CdNi2O4 (space group Fd-3m), spins ferromagnetic
functional: r2SCAN meta-GGA
volume: 10.9 Å³ per atom

chalcopyrite CGSe, uniaxially strained by -0.5% along [110]
functional: revPBE+D3(BJ)
volume: 21.5 Å³ per atom
experiment: unstrained CuGaSe2 (I-42d): volume = 21.76 Å³/atom (293 K, diffraction)

jacobsite (manganous ferrite)
functional: DFT (PBEsol)
volume: 10.4 Å³ per atom
experiment: volume = 10.96 Å³/atom (diffraction)

InSc2AlO6 (space group R3)
functional: DFT-LDA
volume: 10.6 Å³ per atom

Tl2YAuCl6 (space group Fm-3m)
functional: DFT (PBE)
volume: 30.6 Å³ per atom

TiSiC₂ (space group No. 156), P3m1 ordered phase, 25% dissimilar pairs
functional: PET-OMat-S (machine-learned potential)
volume: 11.9 Å³ per atom

NbTaNa₂O₆ (space group No. 123), -3% isotropic strain within the (001) plane
functional: PET-OMat-S (machine-learned potential)
volume: 12.1 Å³ per atom

GaYN₂ (space group No. 156)
functional: DFT (PBEsol)
volume: 14.6 Å³ per atom

rhombohedral Al4C3 (space group R-3m), +4.5% biaxial strain in the (11-20) plane
functional: DFT (PBE)
volume: 12.4 Å³ per atom
experiment: unstrained Al4C3 (R-3m): volume = 11.42 Å³/atom (diffraction)

NbScS₄ (space group No. 119), pressure: 3 GPa
functional: DFT (PBE)
volume: 20.8 Å³ per atom

Sn₃HfO₈ (space group No. 115)
functional: PET-OMat-S (machine-learned potential)
volume: 11.8 Å³ per atom

GaCuBr₄ (space group No. 12)
functional: DFT-LDA
volume: 23.5 Å³ per atom

AuAlO2 (space group P3m1)
functional: MACE-MPA-0 (machine-learned potential)
volume: 13.6 Å³ per atom

MoTiNbN₃ (space group No. 38), +1.6% isotropic strain within the (001) plane
functional: DFT (PBEsol)
volume: 10.2 Å³ per atom

MoSSe (space group Imm2)
functional: GFN1-xTB (tight binding)
remark: doubtful: it relaxed to a cell whose proportions differ from the given one's by over 8%
volume: 19.0 Å³ per atom

ordered Ga₀.₇₅Al₀.₂₅As (space group No. 25), -2% isotropic strain within the (100) plane
functional: GFN1-xTB (tight binding)
volume: 22.8 Å³ per atom

WTi₂N₃ (space group No. 71)
functional: AM05
volume: 9.5 Å³ per atom

Sn₃ZrSe₅Te₃ (space group No. 156)
functional: rev-vdW-DF2
volume: 28.1 Å³ per atom

germanium carbide (space group No. 187)
functional: r2SCAN meta-GGA
volume: 11.1 Å³ per atom

CuAg₃Cl₄ (space group No. 166)
functional: GFN1-xTB (tight binding)
volume: 20.2 Å³ per atom

Ni₆FeMn (space group No. 123), -2% isotropic strain within the (001) plane
functional: DFT (PBEsol)
volume: 10.5 Å³ per atom

Sn₂MoTaS₈ (space group No. 25), +0.5% isotropic strain within the (010) plane
functional: rev-vdW-DF2
remark: doubtful: it relaxed to a cell whose proportions differ from the given one's by over 8%
volume: 21.9 Å³ per atom

L12 ZnPt₃ (space group No. 221)
functional: DFT (PBE)
volume: 15.2 Å³ per atom
experiment: volume = 14.75 Å³/atom (diffraction)

NiPtSi (space group No. 216)
functional: DFT-LDA
volume: 13.9 Å³ per atom